First-principles data

* Fe1 Re5 (space group #65), with the lattice vectors of Mn₅Fe: r²SCAN (remark: doubtful: a control may not isolate what it is meant to, or may not be quite as described) shear modulus (Hill average) 209.6 GPa, Young's modulus (Hill average) 553.6 GPa
* NbCo3Al2 (space group P4/mmm): SevenNet-0 (machine-learned potential) shear modulus (Hill average) 40.46 GPa, Young's modulus (Hill average) 113.6 GPa, elastic constant C11 216.0 GPa, elastic constant C12 170.6 GPa, elastic constant C13 195.4 GPa, elastic constant C33 252.8 GPa
* PbS (space group I4/mmm): r2SCAN+rVV10 shear modulus (Hill average) 32.82 GPa, Young's modulus (Hill average) 83.36 GPa, Poisson's ratio (Hill average) 0.270 [expt.: PbS (Fm-3m): Young's modulus = 70.2 GPa (300 K, from measured sound speeds, ultrasonic pulse-echo), Poisson's ratio = 0.28 (300 K, ultrasonic pulse-echo); PbS (galena, Fm-3m): shear modulus = 31.9 GPa (single crystal, 298 K)]
* Ga3 S1 Se3 (space group #166): SevenNet-0 (machine-learned potential) shear modulus (Hill average) 12.91 GPa, Young's modulus (Hill average) 35.82 GPa, elastic constant C11 74.28 GPa, elastic constant C12 41.42 GPa, elastic constant C13 37.10 GPa, elastic constant C33 98.41 GPa
* Li2 Nb1 S4 V1 (space group #187): SevenNet-0 (machine-learned potential) shear modulus (Hill average) 31.63 GPa, Young's modulus (Hill average) 82.26 GPa, elastic constant C11 134.3 GPa, elastic constant C12 65.28 GPa, elastic constant C13 30.07 GPa, elastic constant C33 109.8 GPa
* Sn5Pb4Si (space group Cm): SevenNet-0 (machine-learned potential) shear modulus (Hill average) 5.61 GPa, Young's modulus (Hill average) 15.93 GPa, Poisson's ratio (Hill average) 0.420, longitudinal speed of sound in a polycrystal 2.529 km/s, transverse speed of sound in a polycrystal 0.937 km/s, elastic Debye temperature 94.43 K
* CsCl-type NiHf: MACE-MPA-0 (machine-learned potential) shear modulus (Hill average) 41.96 GPa, Young's modulus (Hill average) 114.4 GPa, elastic constant C11 193.5 GPa, elastic constant C12 112.2 GPa, elastic constant C44 42.84 GPa, Poisson's ratio (Hill average) 0.363
* Sn5Pb3Si2 (space group Imm2): PET-MAD-S 1.6 (machine-learned potential) shear modulus (Hill average) 17.82 GPa, Young's modulus (Hill average) 46.82 GPa, Poisson's ratio (Hill average) 0.314, longitudinal speed of sound in a polycrystal 3.243 km/s, transverse speed of sound in a polycrystal 1.689 km/s, elastic Debye temperature 174.0 K
* As1 B4 P2 Sb1 (space group #156): r²SCAN shear modulus (Hill average) 133.3 GPa, Young's modulus (Hill average) 303.9 GPa, elastic constant C11 333.6 GPa, elastic constant C12 52.77 GPa, elastic constant C13 24.66 GPa
* S1 Sc4 Te5 (space group #12): MACE-MPA-0 (machine-learned potential) shear modulus (Hill average) 20.66 GPa, Young's modulus (Hill average) 50.40 GPa, Poisson's ratio (Hill average) 0.220, longitudinal speed of sound in a polycrystal 3.401 km/s, transverse speed of sound in a polycrystal 2.038 km/s, elastic Debye temperature 220.1 K
* Ga1 In4 N5 (space group #119): GGA-PBEsol shear modulus (Hill average) 59.27 GPa, Young's modulus (Hill average) 156.2 GPa, elastic constant C11 241.6 GPa, elastic constant C12 64.37 GPa, elastic constant C13 121.3 GPa, elastic constant C33 189.1 GPa
* Cd1 Hg1 Te4 Zn2 (space group #6): Stillinger-Weber (force field) shear modulus (Hill average) 18.81 GPa, Young's modulus (Hill average) 49.88 GPa, Poisson's ratio (Hill average) 0.326, longitudinal speed of sound in a polycrystal 3.378 km/s, transverse speed of sound in a polycrystal 1.715 km/s, elastic Debye temperature 182.2 K
* NbMo5N3 (space group P3m1): PET-OMAD-S (machine-learned potential) shear modulus (Hill average) 117.7 GPa, Young's modulus (Hill average) 311.3 GPa, elastic constant C11 427.9 GPa, elastic constant C12 209.1 GPa, elastic constant C13 220.0 GPa, elastic constant C33 484.4 GPa
* Al1 Ni2 Pt3 (space group #65): SevenNet-0 (machine-learned potential) shear modulus (Hill average) 54.42 GPa, Young's modulus (Hill average) 149.6 GPa, Poisson's ratio (Hill average) 0.375, longitudinal speed of sound in a polycrystal 4.313 km/s, transverse speed of sound in a polycrystal 1.931 km/s, elastic Debye temperature 270.2 K
* Al1 Mo1 Ni1 Ta1 (space group #216): EAM (force field) shear modulus (Hill average) 30.83 GPa, Young's modulus (Hill average) 85.14 GPa, elastic constant C11 135.5 GPa, elastic constant C12 110.7 GPa, elastic constant C44 55.70 GPa, Poisson's ratio (Hill average) 0.381
* Hf1 Ir1 (space group #123): MACE-MPA-0 (machine-learned potential) shear modulus (Hill average) 39.74 GPa, Young's modulus (Hill average) 110.9 GPa, elastic constant C11 183.6 GPa, elastic constant C12 152.4 GPa, elastic constant C13 183.9 GPa, elastic constant C33 284.0 GPa
* I3 Si1 (space group #148): PET-OMat-S+D3(BJ) (machine-learned potential) shear modulus (Hill average) 5.15 GPa, Young's modulus (Hill average) 12.66 GPa, elastic constant C11 19.93 GPa, elastic constant C12 4.59 GPa, elastic constant C13 0.23 GPa, elastic constant C33 20.61 GPa
* Au1 Na1 Te1 (space group #194): GGA-PBEsol shear modulus (Hill average) 13.12 GPa, Young's modulus (Hill average) 35.09 GPa, elastic constant C11 111.2 GPa, elastic constant C12 72.73 GPa, elastic constant C13 12.41 GPa, elastic constant C33 24.42 GPa
* Cu2 Nb5 (space group #139): r²SCAN (remark: doubtful) shear modulus (Hill average) 34.98 GPa, Young's modulus (Hill average) 98.27 GPa, Poisson's ratio (Hill average) 0.405, longitudinal speed of sound in a polycrystal 5.047 km/s, transverse speed of sound in a polycrystal 2.020 km/s, elastic Debye temperature 268.3 K
* Cr2 Ta5 (space group #12): MACE-MPA-0 (machine-learned potential) shear modulus (Hill average) 78.31 GPa, Young's modulus (Hill average) 211.1 GPa, Poisson's ratio (Hill average) 0.348, longitudinal speed of sound in a polycrystal 4.779 km/s, transverse speed of sound in a polycrystal 2.307 km/s, elastic Debye temperature 304.7 K
* Ru4 Ta1 W4 (space group #139): SevenNet-0 (machine-learned potential) shear modulus (Hill average) 25.99 GPa, Young's modulus (Hill average) 75.78 GPa, elastic constant C11 340.5 GPa, elastic constant C12 286.7 GPa, elastic constant C13 295.4 GPa, elastic constant C33 298.5 GPa
* Au1 S2 Sr1 (space group #12): MACE-MPA-0 (machine-learned potential) shear modulus (Hill average) 14.13 GPa, Young's modulus (Hill average) 38.39 GPa, Poisson's ratio (Hill average) 0.358, longitudinal speed of sound in a polycrystal 3.356 km/s, transverse speed of sound in a polycrystal 1.577 km/s, elastic Debye temperature 179.6 K
* cubic WC: PET-MAD-S 1.6 (machine-learned potential) shear modulus (Hill average) 125.2 GPa, Young's modulus (Hill average) 334.1 GPa, energy relative to the WC type structure 490.9 meV/atom, Poisson's ratio (Hill average) 0.335, longitudinal speed of sound in a polycrystal 5.664 km/s, transverse speed of sound in a polycrystal 2.821 km/s [expt.: WC (P-6m2): Young's modulus = 637 GPa (nanoindentation), Poisson's ratio = 0.22 (298 K), longitudinal speed of sound = 7060 m/s, or 7.06 km/s (ceramic, hot-pressed armor-grade), transverse speed of sound = 4.4 km/s (ceramic, 98.5% dense, sound velocity measurement); WC (δ-WC, hexagonal, P-6m2): shear modulus = 274 GPa]
* Cu1 Gd1 O2 (space group #166): SOGGA11 shear modulus (Hill average) 31.47 GPa, Young's modulus (Hill average) 85.35 GPa, elastic constant C11 148.3 GPa, elastic constant C12 55.88 GPa, elastic constant C13 70.63 GPa, elastic constant C33 219.7 GPa